Calculated properties

α-PbO2-type MnF$_{2}$ / r²SCANh / volume 12.7 Å³/atom; vs measured: MnF2 (P42/mnm): volume = 13.11 Å³/atom (diffraction)
PdCd [P4/mmm], (101) surface / RPBE (remark: on (101), next to Cd and Pd) / energy of H2's fragments side by side in RPBE 0.59 eV
PdPtRu$_{2}$Te$_{8}$ [No. 2] / r²SCAN+rVV10 / volume 23.1 Å³/atom
TiMnAl [No. 74], (112)-oriented surface / r2SCAN / surface energy 1.85 J/m2
YRh$_{3}$ [No. 194], (10$\bar{1}$1)-oriented surface / r2SCAN / surface energy 2.02 J/m2
ordered Sn$_{0.1}$Ge$_{0.4}$Si$_{0.5}$ [No. 82], (101)-oriented surface / r2SCAN (remark: may be polar) / surface energy 1.28 J/m2
Sr3As4 [Fdd2] / r²SCAN+rVV10 / density 4.72 g/cm³ / energy above competing phases -11 meV/atom / cohesive energy 3.75 eV/atom
Cu2MgAl3PS5 [P-4] / HSE06 / computed least direct gap 2.74 eV
K2Nb6P3S6 [P63/mcm] / r2SCAN / volume 19.6 Å³/atom
Ba$_{3}$Sc$_{2}$W$_{2}$O$_{12}$ [No. 224] / r2SCAN / density 6.62 g/cm³ / energy above competing phases 53 meV/atom / cohesive energy 6.51 eV/atom
HfReSi [No. 189], (10$\bar{1}$0)-oriented surface / r2SCAN / work function 4.24 eV
BeGaAsTe [No. 17], (021)-oriented surface / r²SCAN+rVV10 / surface energy 0.74 J/m2